Computed values

Crystal; Symmetry; Case; experiment; Theory; Remark; Theoretical optical bandgap (Eg^opt) [eV]
BiSeI; Pnma; on the r2SCAN+rVV10 structure; band gap = 1.32 eV (SbSI type); r2SCAN+rVV10 with independent particles and HSE06's gap, where absorption reaches 1 per μm; -; 2.23
CdTl₄I₆; P4/mnc; at the r2SCAN+rVV10 geometry; band gap = 2.8 eV (direct); r2SCAN+rVV10 with independent particles and HSE06's gap, where absorption reaches 1 per μm; -; 3.15
Ta₂Ba₃Se₉; P2₁/c; at the r2SCAN+rVV10 geometry; band gap = 1.6 eV (monoclinic Ba3TM2Se9 type, powder, 298 K, UV-vis diffuse reflectance); G0W0 and the Wannier-Mott model, for the lowest exciton, which may be dark or indirect; with the binding by the Wannier–Mott model; 2.19
antifluorite Na2Se; Fm-3m; on the r2SCAN+rVV10 structure; -; G0W0 and the Bethe-Salpeter equation, for the lowest exciton, which may be dark or indirect; -; 3.89
rock-salt EuTe; Fm-3m; on the HSE06 structure; band gap = 2.0 eV (4f-5d, optical spectroscopy); r2SCAN with independent particles and HSE06's gap, where absorption reaches 1 per μm; by direct transitions alone, 0.33 eV above the indirect gap; 1.87
ZnHoCsTe₃; Cmcm; at the r2SCAN+rVV10 geometry; band gap = 2.12 eV (orthorhombic, approximate); G0W0 and the Wannier-Mott model, for the lowest exciton, which may be dark or indirect; "with the binding by the Wannier–Mott model; 4f levels left out"; 2.64
ZnErCsTe₃; Cmcm; at the r2SCAN+rVV10 geometry; band gap = 2.12 eV (orthorhombic, approximate); r2SCAN+rVV10 with independent particles and HSE06's gap, where absorption reaches 1 per μm; 4f levels left out; 2.32
orthorhombic zinc silicon nitride; Pna2₁; at the r²SCAN equilibrium geometry; -; r2SCAN with independent particles and HSE06's gap, where absorption reaches 1 per μm; by direct transitions alone, 0.39 eV above the indirect gap; 5.25